Simulation summary

| Compound | Symmetry | System | Method | Remark | Result | expt. |
|---|---|---|---|---|---|---|
| cubic ZnTi2O4 | Fd-3m | biaxially strained by -2% in the (111) plane | DFT (r2SCAN) | - | a-axis lattice constant 8.415 angstrom; calculated density 5.024 g/cc; mean nearest-neighbor separation 1.968 angstrom; shortest O–neighbor distance in the first coordination shell 1.936 angstrom; maximum first-shell O–neighbour separation r_max 2.040 angstrom; out-of-plane strain normal to (111) 2.368 % | - |
| C6H8N2O2 | P21/c | at 1 GPa | HSE06+D3 | - | a-axis lattice constant 3.899 angstrom; b 8.761 angstrom; cell length c 8.728 angstrom; calculated density 1.595 g/cc; mean nearest-neighbor separation 1.161 angstrom; shortest C–neighbor distance in the first coordination shell 1.082 angstrom | C6H8N2O2 (P21/c): a = 3.997, b = 8.918, c = 8.925 Å (single crystal, 173 K, single-crystal X-ray diffraction, on the paper's own axes) |
| Ti2VMo2 | R-3m | at 2 GPa | HSE12s | - | electronic DOS in a window of about ±0.2 eV centered on the Fermi energy 0.969 states/eV per atom | - |
| orthorhombic Hf4Ti2SiGe3 | Amm2 | +2.4% strain along the [100] axis, no transverse cell relaxation | DFT (LDA) | - | electronic DOS in a window of about ±0.2 eV centered on the Fermi energy 0.942 states/eV per atom | - |
| tetragonal NiCo3Ag3Cu | P-4m2 | - | PET-OMat-S (machine-learned potential) | - | lowest Γ-point phonon frequency excluding acoustic modes (imaginary reported as negative) 85.38 cm-1 | - |
| triclinic MnC18N5H16O4 | P-1 | +4.5% strain along the [001] axis, no transverse cell relaxation | rVV10 | doubtful | average electron effective mass 3.30 m₀ | - |
| rhombohedral Ga3AlBAs5 | R3m | - | DFT (LDA) | - | cell volume per atom 20 Å³ per atom | - |
| wolframite-type nickel tungstate | - | - | mBJ | - | net magnetization 0.3 μB/atom | - |
| trigonal Mg2Ga2S2Se3 | P-3m1 | - | optPBE-vdW | - | average electron effective mass 0.14 m₀ | - |
| tetragonal CrAu3 | I4/mmm | - | DFT (PBEsol) | - | enthalpy of formation 0.1 eV per atom | - |
| hexagonal Li2NbVTe4 | P-6m2 | - | PET-OMat-S (machine-learned potential) | - | bulk elastic modulus 43 GPa | - |
| orthorhombic TiW2Ga3 | Cmmm | - | r²SCAN+D3(BJ) | - | electronic DOS in a window of about ±0.2 eV centered on the Fermi energy 0.524 states/eV per atom | - |
| Zr4N3 | Cmmm | +2.4% biaxial strain in the (001) plane | BLYP | - | electronic DOS in a window of about ±0.2 eV centered on the Fermi energy 0.471 states/eV per atom | - |
| hexagonal Fe6AlGe | P-6m2 | ferromagnetically ordered | optPBE-vdW | - | electronic DOS in a window of about ±0.2 eV centered on the Fermi energy 0.635 states/eV per atom; spin polarisation of the electronic states near the Fermi level -32.82 %; highest spin moment of any atom 2.164 μB | - |
| monoclinic C10H4F3NO2S | P21/c | - | r²SCAN+D3(BJ) | - | lowest Γ-point phonon frequency excluding acoustic modes (imaginary reported as negative) 16.45 cm-1 | - |
| HfZrAl2N4 | R3m | - | PET-OMat-S (machine-learned potential) | - | lowest Γ-point phonon frequency excluding acoustic modes (imaginary reported as negative) 121.5 cm-1 | - |